DFT results

ZrTiSn2 (Pmn2_1, no. 31), -2.25% biaxial strain parallel to (010) / PBEsol (remark: doubtful) / DOS near EF (about ±0.2 eV): 0.382 states/eV per atom
iron (Fm-3m, no. 225) / PBE (remark: doubtful) / bulk modulus: 284 GPa [lab value: Fe (α, Im-3m): bulk modulus 168 GPa (300 K)]
Pt2Ir2GeSi3 (Pm, no. 6), at the lattice parameters of Pt2Ni2GeSi3 / PBEsol / nearest-neighbor distance averaged over all atoms: 2.377 Å / mean distance d_avg of the 10 nearest atoms from the Ir site: 2.595 Å
Li2HgPb (P6_3/mmc, no. 194) / PET-OMat-S (machine-learned potential) / volume: 24.7 Å3/atom
Lu2YFe (Pnma, no. 62) / PBE / maximum local spin moment: 0.000 μ_B
Lu2TaNbO8 (P2), +1.2% biaxial strain in the (010) plane / PBE / cell length a: 5.150 Å / cell length b: 5.409 Å / c-axis length: 5.328 Å / crystallographic density Dx: 8.454 g cm⁻³ / nearest-neighbor distance averaged over all atoms: 1.984 Å / minimum distance from Nb to its nearest neighbors: 1.868 Å
RuCoNi2 (R-3m, no. 166) / PBEsol / DOS near EF (about ±0.2 eV): 1.376 states/eV per atom / ⟨vF⟩: 2.843 10⁵ m/s / spin polarization ratio near the Fermi energy: -33.79 % / maximum local spin moment: 1.681 μ_B / orientationally averaged unscreened plasma frequency: 6.295 eV / ħω_p,ab: 6.895 eV
PdCuSn8 (C222, no. 21) / r²SCAN / DOS near EF (about ±0.2 eV): 0.364 states/eV per atom
In3GaTe2Se2, two-dimensional crystal, -1% in-plane uniaxial strain perpendicular to the shortest lattice vector / PBE+D3 / CBM effective mass: 0.20 mₑ
rhodium(III) oxide (R-3c, no. 167), -0.8% biaxial strain parallel to (0001) / PBEsol / harmonic average of the effective mass of holes over crystal directions: 2.339 mₑ
Pb2HfTiO6 (P4mm) / PBE / calculated smallest valence-to-conduction band gap at the same k-point: 2.154 eV
Dy2Fe15Co2C (C2/m, no. 12) / PBE / ΔEf: -0.04 eV/atom
fluorite-type nickel disilicide, -4.5% strain applied along the [001] axis / GFN1-xTB (tight binding) / volume: 15.0 Å3/atom [lab value: unstrained NiSi2 (Fm-3m): volume 13.17 Å³/atom (diffraction)]
Zn2SSe (P-4m2, no. 115), +2.4% biaxial strain parallel to (110) / PBE (remark: without LO-TO splitting) / maximum zone-center phonon frequency (no LO-TO splitting): 266 cm-1
La2RuAlO6 (P4/mmm) / PBEsol (remark: doubtful) / maximum local spin moment: 0.262 μ_B
SbVTe4 (P-6m2, no. 187) / PET-OMat-S (machine-learned potential) (remark: doubtful: it includes the strain energy of another functional's geometry) / ΔEf: -0.04 eV/atom